Simulation summary

Task: estimate the r²SCAN result for an Ir-for-Pt substitution in tetragonal ordered TiPtSi0.5Ge0.5 [P-4m2, no. 115] (1 in 8).
Answer: energy of substitution 0.63 eV

Task: estimate the GGA-PBEsol result for a (0 1 0)-oriented surface of monoclinic B4N3P [Cm, no. 8] (3.9 Å film).
Answer: average nearest-neighbor distance 1.501 Å, film thickness measured between the outermost atomic centers 2.581 Å and minimum distance between any two atoms 1.401 Å

Task: estimate the r2SCAN0 result for monoclinic Ta3SbO10 [Pm, no. 6].
Answer: theoretical largest spacing between adjacent energy levels near the Fermi level 4.516 eV and theoretical HOMO-LUMO gap 4.516 eV

Q: What does PBE+D3(BJ) give for an ultrathin sheet of monoclinic ordered Hf0.5Zr0.5SeTe [Pm, no. 6] (2 layers)?
A: The cleavage energy Ecl is 0.50 J m-2.

Q: What does PBE+D3(BJ) give for a sheet of WSSe [P-3m1] (2 layers)?
A: The cleavage energy Ecl is 0.57 J m-2.

Task: estimate the GGA-PBEsol result for a neutral missing Cd atom in cubic perovskite CdRbF3 (40-atom cell, from the pure elements) (remark: doubtful: it includes the strain energy of another functional's geometry).
Answer: formation enthalpy 6.45 eV

Task: estimate the GGA-PBEsol result for the (11-20) surface of SnSiGe2 [R3m] (6.2 Å film, hydrogen-capped).
Answer: ionization potential (IP) 4.67 eV

Task: estimate the PW91 result for the (100) surface of LaFeSi [P4/nmm] (12.1 Å film) (remark: doubtful).
Answer: E_vac − EF 2.81 eV
In the lab, LaFeSi (P4/nmm) shows a work function of 3.2 eV (powder).

Task: estimate the r²SCAN result for Sn2WCrS8 [Pmm2].
Answer: theoretical VBM–CBM gap 0.00 eV

Q: What does r²SCAN give for Ir4Ni4Ge3Si5 [Pm]?
A: The theoretical VBM–CBM gap is 0.00 eV.

Task: estimate the GGA-PBE result for a neutral N vacancy in In2CN [R-3m] (28-atom cell, from the pure elements).
Answer: formation enthalpy -0.79 eV

Task: estimate the PBEsol+D3 result for Si substituting for As (next to 1 Al and 3 Ga) in CuPt-ordered GaAlAs2 [R3m] (1 in 14) (remark: doubtful: it includes the strain energy of another functional's geometry).
Answer: energy of substitution 1.65 eV

Q: What does GLLB-SC give for a (11-20)-oriented surface of trigonal MgSiN2 [P3m1, no. 156] (9.3 Å film)?
A: The theoretical minimum vertical band gap is 3.870 eV.
As measured, MgSiN2 (Pna21) has a smallest direct gap of 6.35 eV (film, optical transmittance).

Q: What does rev-vdW-DF2 give for monoclinic Pt3CrSe8 [P2/m, no. 10]?
A: The heat of formation is -0.38 eV/atom.

Q: What does revPBE give for rhombohedral AlBiO3?
A: The CBM effective mass is 0.42 m_0.

Task: estimate the rev-vdW-DF2 result for a Pd-for-Au substitution in δ-SnAu (25% Pd).
Answer: DOS within ~0.4 eV of EF 0.369 states/eV per atom